First-principles data

gaseous aluminium trichloride dimer (Al2Cl6), Cl atom (bonded to 2 Al; one of 2 alike), isolated-molecule calculation / r²SCAN on r²SCAN+rVV10 geometries / Bader charge of Cl (ground state) -0.81 e / Bader charge of Cl (with the core hole, counting its charge) -0.03 e
amorphous HfO2 surface bearing 6.7 OH groups per nm², reaction O-H* + Hf(NMe2)4 → O-Hf(NMe2)3* + HNMe2 (Hf(NMe2)4 = tetrakis(dimethylamido)hafnium) at a full inhibitor layer of trimethoxy(phenyl)silane (bound by SiPh(OMe)3 + H* → SiC8H11O2* + CH4O; 2.5 per nm²), A = 1.19 nm², P = 10 Pa / transition-state theory on optB88-vdW//r²SCAN+rVV10 (remark: not checked against measurements; from a constrained structure, not a true saddle; one patch of a glass that a learned potential made; the final products' energy is unknown; with estimated vibrations) / log10 of the net rate per site in s⁻¹, ignoring competing reactions (150 °C) -46.8 / log10 of the net rate per site in s⁻¹, ignoring competing reactions (250 °C) -38.9 / log10 of the net rate per site in s⁻¹, ignoring competing reactions (350 °C) -33.5
the aqueous oxidation of the Ga-P bond of GaCl2(H2O)-PH2 (a cluster model of GaP) by H2O2, 3 further explicit waters, etchant at 1 mol/L, multistep oxidation / ωB97M-V/SMD//B3LYP-D4 (remark: this method missed its lab check; includes the metal's uptake of water; the metal may hold too few waters) / Gibbs energy of the product complex relative to the separated reactants (25 °C) -340.1 kJ/mol
beta-gallia (space group C2/m, monoclinic), (H_i + Mg_Ga) complex, charge +1, spin 1/2, on the Ga site with 6 O at a mean 2.00 Å, about C1 symmetry, nucleus: O with 3 Ga at 1.85 to 1.93 Å, 2.77 Å from the atom with the most spin / DD-PBE0 on HSE06 geometries / isotropic ¹⁷O hyperfine coupling a -4.48 MHz / axial ¹⁷O hyperfine coupling b (A∥ = a + 2b) -5.22 MHz / quadrupole coupling eQVzz/h of ¹⁷O 6.69 MHz / net spin on the atom (in its Voronoi cell) 0.027 electrons
first transition state in the aqueous cleavage of the Hf-O bond of Hf(OH)3-OHf(OH)3 (a cluster model of HfO2) by NH2OH (by its O), 3 further explicit waters, etchant at 1 mol/L, a path on which the metal first binds the new group; at this point: Hf-O forms and H transfer / ωB97M-V/SMD//B3LYP-D4 / Hf-O Wiberg bond order (bond to the leaving group) 0.84 / intrinsic atomic orbital charge on the central Hf 1.75 e / intrinsic atomic orbital charge on the leaving O -0.87 e / Hf-O Wiberg bond order (forming bond) 0.06
Ti diffusion in bulk hcp Ru / RPBE (remark: the same calculation in r2SCAN missed its lab check) / migration barrier of the pair of substitutional Ti and a vacancy on Ru sites 2.13 eV
lone W ad-atom directly on InP(110), with no layer in between / HSE06+D3(BJ)//r²SCAN+rVV10 (remark: the same calculation in r2SCAN+rVV10 missed its lab check on metal adatoms; the adatom is metastable, as it's lower once it enters or rearranges the surface; it lies within the top layers, so is no ordinary adatom; the program warned about an electronic state) / adsorption energy from the free atom (negative if bound) -4.113 eV
the gas-phase oxidative addition Ir(acac) + CH3OH → IrH(CH3O)(acac), acac: acetylacetonate / ωB97X-D3(BJ) / activation entropy at 298 K and 1 bar (from separated reactants, singlet path) -163.3 J/(mol K) / zero-point contribution to the activation enthalpy (from separated reactants, singlet path) -6.7 kJ/mol
OH/NH-covered β-Si3N4(0001), with 6.0 OH nm⁻² and 6.0 NH nm⁻², reaction O-H* + Ru(EtCp)2 → O-Ru(EtCp)* + EtCpH (Ru(EtCp)2 = bis(ethylcyclopentadienyl)ruthenium) at a full inhibitor layer of (dimethylamino)trimethylsilane (bound by SiMe3(NMe2) + H* → SiC3H9* + C2H7N; 2.0 per nm²), A = 1.50 nm², P = 10 Pa / transition-state theory on r²SCAN+rVV10 (remark: not checked against measurements; an unconfirmed saddle; the slab has a lower form; with estimated vibrations) / log10 of the net rate per site in s⁻¹, ignoring competing reactions (150 °C) -34.8 / log10 of the net rate per site in s⁻¹, ignoring competing reactions (250 °C) -28.4 / log10 of the net rate per site in s⁻¹, ignoring competing reactions (350 °C) -24.0
Si27C18O45H54 supercell representing low-k OSG (SiCOH) with 2 terminal methyls per 3 Si, reaction Si-CH3 + HF → Si-F + CH4 of one molecule with one Si-CH3 bond, attack at the Si of one SiO3C1 unit, 1.83 Å bond taken as typical, leaving C attached to 3 H and 1 Si at 110°, 110° and 113° to this bond / transition-state theory on r²SCAN+rVV10 (remark: not checked against measurements; the glass is a bond-switching model; no tunnelling or back reaction) / log10 of the prefactor in s⁻¹ (including the zero-point term, 25 °C) 13.6 / log10 of the rate constant in s⁻¹ (once the molecule is beside the bond, 400 °C) -1.1 / log10 of the rate per bond in s⁻¹ (in equilibrium with the gas at 1 bar, 400 °C) -4.4 / log10 of the prefactor in s⁻¹ (including the zero-point term, 400 °C) 12.7 / log10 of the rate constant in s⁻¹ (once the molecule is beside the bond, 900 °C) 4.5 / log10 of the rate per bond in s⁻¹ (in equilibrium with the gas at 1 bar, 900 °C) 0.0
α-quartz SiO2(0001) with 9.7 OH per nm² before adsorption, all in geminal Si(OH)2 pairs, after taking up 4.2 HCl per nm², reaction HCl(g) → HCl(surface, split or whole), lateral cell area of 1.44 nm² / r²SCAN+rVV10 (remark: not checked against measurements) / mean reaction energy (from zero up to this coverage) -0.37 eV / mean reaction energy (from 2.8 per nm² up to this coverage) -0.48 eV
MoO2(NH)* → MoO(OH)N* on the Mo/N-terminated β-Mo2N(001) surface / rev-vdW-DF2 (remark: this method puts whole depositions too far uphill) / reaction energy (each species adsorbed separately) 0.40 eV
AlH2(Me-amd)(ads) on Ir(111), Me-amd: N,N'-dimethylacetamidinate / detailed balance with unit sticking on rev-vdW-DF2 (remark: this method missed its lab check on binding energies; a bond is so stretched that an adsorbate may be little more than its pieces) / log10 of the desorption rate constant in s⁻¹ (200 °C) -25.7 / log10 of the desorption rate constant in s⁻¹ (300 °C) -18.2 / log10 of the desorption rate constant in s⁻¹ (400 °C) -13.0
a-InGaZnO4 (cooling rate 270 K/ps), In atom (bonded to 5 O; to 6 O without the defect; 2.66 Å from the defect) at an O vacancy holding one H (charge -1; as H on metal; the missing O was bonded to 2 In, 1 Ga and 1 Zn; nearest metals In at 1.9 Å, Ga at 1.9 Å, Zn at 2.0 Å, In at 2.7 Å and Ga at 3.6 Å) / LAK on r²SCAN geometries (remark: such values missed their lab check, which had only other elements; a learned potential made the glass; it may ionize in a larger cell; metals trap two of the electrons, and in HSE06 such forms are almost never as stable as charge +1) / quadrupole coupling C_Q of ¹¹⁵In -141 MHz
rock-salt YP (space group Fm-3m) / RPBE / lattice constant a 5.716 Å; vs experiment: a = 5.661 Å (X-ray diffraction)
[SiF4(OH)]⁻ anion in water, trigonal bipyramidal, spin multiplicity 1 / ωB97M-V/SMD//B3LYP-D4 with no outer waters / lowest Wiberg bond order from Si to F 0.51 / highest Wiberg bond order from Si to F 0.58 / Wiberg bond order from Si to hydroxide 0.72
second intermediate in the aqueous cleavage of the Si-Si bond of Si(OH)F2-SiH3 (a cluster model of silicon) by HF, 3 further explicit waters, etchant at 1 mol/L, associative path; at this point: with the bond broken and a new group on the center / ωB97M-V/SMD//B3LYP-D4 / intrinsic atomic orbital charge on the central Si 2.13 e / intrinsic atomic orbital charge on the leaving Si -0.17 e
Mo(110)-(2×1)-O (θ = 1/2, 3-fold hollow sites), C atom (bonded to O and W; one of 5 alike) of intact adsorbed W(CO)6, adsorbed at a surface density of 0.89 × 10¹⁴ per cm² / PBEsol ΔSCF on r²SCAN+rVV10 geometries (remark: its lab check passed, but had no case like this; at best metastable, as a reacted form is lower; a charge-transfer final state, so the main line may lie higher) / core-level C 1s binding energy (from the Fermi level, calibrated to one measured line) 285.88 eV
gaseous Mg(NEtMe)2 / PBE0-D3(BJ) / Mg-N distance (centre to ligand) 1.904 Å / intrinsic atomic orbital charge on the central Mg 1.59 e / Bader charge on the central Mg 1.68 e
AlN(10-10), with one NH2 on each top Al and one H on each top N, band of the rock of CH3 bonded to N (mixed with the antisymmetric N-C stretch of CH3 bonded to N; the 2nd highest in wavenumber of 3 such; 10 modes per cell) at the reacting site after the step N-H* + Hf(NMe2)4 → N-Hf(NMe2)3* + HNMe2, 0.9 nm² cell / r²SCAN+rVV10 (remark: noisy force constants; the product may have lower forms) / harmonic wavenumber (intensity-weighted mean) 1127 cm-1 / harmonic wavenumber with D in place of H 925 cm-1
O dangling bond on a single Si near the SiO2/Si(001) interface (model 4), a-SiO2 side of interface 1, d = 7.4 Å / r²SCAN (remark: one site in one model; shallow levels aren't counted) / stable charge across the gap of Si -1 e
gas-phase dissociative ionization e⁻ + AsCl2(OtBu) → AsCl(OtBu)⁺ + Cl + 2 e⁻ / B2GP-PLYP-D3(BJ)//ωB97X-D3(BJ) (remark: not checked against measurements) / thermochemical threshold energy at 0 K 10.63 eV
substitutional Ir on the Pd site in a freestanding pentagonal PdSe2 monolayer / HSE / most stable charge with Fermi level in mid gap 0.00 e / highest stable charge 0.00 e / lowest stable charge -1 e
hydroxylated bixbyite Y2O3(111), with 3.1 bridging OH per nm², after adsorbing 1.0 HF per nm², 1.94 nm² cell / r²SCAN+rVV10 / mean Bader charge before the modification (surface Y bonded to 1 F of the added atoms) 2.21 e / mean Bader charge after the modification (surface Y bonded to 1 F of the added atoms) 2.25 e / mean length of the intact back bonds to O before the modification (surface Y bonded to 1 F of the added atoms) 2.315 Å / mean length of the intact back bonds to O after the modification (surface Y bonded to 1 F of the added atoms) 2.355 Å